{"formula": "cuprite (Cu2O)", "case": "-1.2% biaxial strain in the (111) plane", "xc": "DFT (r2SCAN)", "calculated band gap [eV]": 0.75, "lab value": "unstrained Cu2O (Pn-3m): band gap = 2.0 eV (0 K)"}
{"formula": "Bi3SbTe6", "sg": "Pm", "case": "+4.5% biaxial strain in the (001) plane", "xc": "HSEsol", "calculated band gap [eV]": 0.21}
{"formula": "Cd6SSe5", "sg": "Cm", "xc": "optB88-vdW", "calculated band gap [eV]": 0.54}
{"formula": "SnSi2N4", "sg": "P21/m", "xc": "DFT (PBEsol)", "calculated band gap [eV]": 2.19}
{"formula": "AlBN2", "sg": "Pmmn", "case": "at 3 GPa", "xc": "rev-vdW-DF2", "calculated band gap [eV]": 3.35}
{"formula": "WMoTe4", "sg": "P-6m2", "case": "+1% biaxial strain in the (0001) plane", "xc": "WC", "calculated band gap [eV]": 0.70}
{"formula": "Al2NP", "sg": "P-6m2", "xc": "DFT (PBEsol)", "calculated band gap [eV]": 0.56}
{"formula": "MoSnSi", "sg": "P3212", "case": "-3% biaxial strain in the (0001) plane", "xc": "r²SCAN+D3(BJ)", "calculated band gap [eV]": 0.37}
{"formula": "Ge2Sc2Se5", "sg": "P-3m1", "xc": "hybrid DFT (HSE06)", "calculated band gap [eV]": 1.20}
{"formula": "MgZnO2", "sg": "P4/mmm", "xc": "rSCAN", "calculated band gap [eV]": 2.15, "lab value": "Mg0.5Zn0.5O (alloy): band gap = 4.5 eV (film, metastable solid solution)"}
{"formula": "Ti3Se2O4", "sg": "C2", "case": "+1.5% biaxial strain in the (001) plane", "xc": "PBE0", "calculated band gap [eV]": 3.04}
{"formula": "In2SbBi", "sg": "P4mm", "case": "+1.5% uniaxial strain along [100]", "xc": "DFT (LDA)", "calculated band gap [eV]": 0.00}
{"formula": "layered hexagonal AlN", "sg": "P63/mmc", "case": "-0.75% biaxial strain in the (10-10) plane", "xc": "HSE06@PBE", "calculated band gap [eV]": 4.60, "lab value": "unstrained AlN (phase not stated): band gap = 6.2 eV (extrapolated to 0 K, Varshni fit)"}
{"formula": "Zn2FeO6", "case": "two-dimensional structure", "xc": "DFT (PBE)", "calculated band gap [eV]": 0.00}
{"formula": "WMoSe4", "sg": "P-3m1", "xc": "HSE06@PBE", "calculated band gap [eV]": 1.31, "lab value": "Mo0.5W0.5Se2 (monolayer, P63/mmc): optical gap = 1.57 eV (monolayer, 300 K, photoluminescence)"}
{"formula": "Ga3AlN3Sb", "sg": "P3m1", "case": "+2% biaxial strain in the (0001) plane", "xc": "DFT (LDA)", "calculated band gap [eV]": 0.00}
{"formula": "GeSiO4", "sg": "Cmmm", "case": "+0.8% biaxial strain in the (001) plane", "xc": "GW (G0W0 from LDA)", "calculated band gap [eV]": 5.35}
{"formula": "Mn3Co3Sn2", "sg": "P4mm", "xc": "SCAN", "remark": "not the ground state", "calculated band gap [eV]": 0.00}
{"formula": "V4Zn5", "sg": "I4/mmm", "xc": "DFT (PBE)", "calculated band gap [eV]": 0.00}
{"formula": "InGaPAs", "sg": "P3m1", "xc": "hybrid DFT (HSE06)", "calculated band gap [eV]": 0.31}
{"formula": "SrMgMn2O5", "sg": "Pmmm", "xc": "DFT (PBEsol)", "remark": "not the ground state", "calculated band gap [eV]": 0.00}
{"formula": "Ga2NAs", "sg": "P-4m2", "case": "+1.12% shear strain between [100] and [001]", "xc": "DFT (LDA)", "calculated band gap [eV]": 0.00}
{"formula": "α-CsCl", "case": "+0.75% biaxial strain in the (001) plane", "xc": "hybrid DFT (HSE06)", "calculated band gap [eV]": 6.61, "lab value": "unstrained CsCl (Pm-3m): band gap = 8.3 eV"}
{"formula": "SiO2", "sg": "P41212", "case": "at 4 GPa", "xc": "HSEsol", "calculated band gap [eV]": 7.66, "lab value": "SiO2 (phase not stated) at ambient pressure: band gap = 9.0 eV (indirect)"}
{"formula": "NaMoO3", "sg": "R-3c", "case": "+1% biaxial strain in the (0001) plane, other dimensions held", "xc": "DFT (PBEsol)", "calculated band gap [eV]": 0.00}
{"formula": "Y2Sc3N5", "sg": "R-3m", "case": "+0.5% biaxial strain in the (0001) plane", "xc": "WC", "calculated band gap [eV]": 0.00}
{"formula": "AuMnS2", "sg": "R-3m", "xc": "DFT (r2SCAN)", "calculated band gap [eV]": 0.00}
{"formula": "rock-salt YSb", "sg": "Fm-3m", "case": "at 4.5 GPa", "xc": "PW91", "calculated band gap [eV]": 0.00}
{"formula": "Al2ZrO5", "sg": "Cmcm", "case": "+1.12% shear strain between [100] and [001]", "xc": "DFT (r2SCAN)", "calculated band gap [eV]": 5.32}
{"formula": "rutile (TiO2)", "case": "-3% biaxial strain in the (001) plane", "xc": "GFN1-xTB (tight binding)", "calculated band gap [eV]": 1.40, "lab value": "unstrained TiO2 (rutile, P42/mnm): band gap = 3.1 eV"}
{"formula": "BaSrTi2O6", "sg": "P4/mmm", "xc": "GW (G0W0 from PBE)", "calculated band gap [eV]": 3.25, "lab value": "Ba0.5Sr0.5TiO3 (alloy, Pm-3m): optical gap = 3.05 eV (film, spin-coated at 5500 rpm on Si, annealed at 850 C, Tauc plot from reflectance)"}
{"formula": "BiNbS2Se2", "case": "two-dimensional structure, +3% biaxial strain in its plane", "xc": "revPBE", "calculated band gap [eV]": 0.92}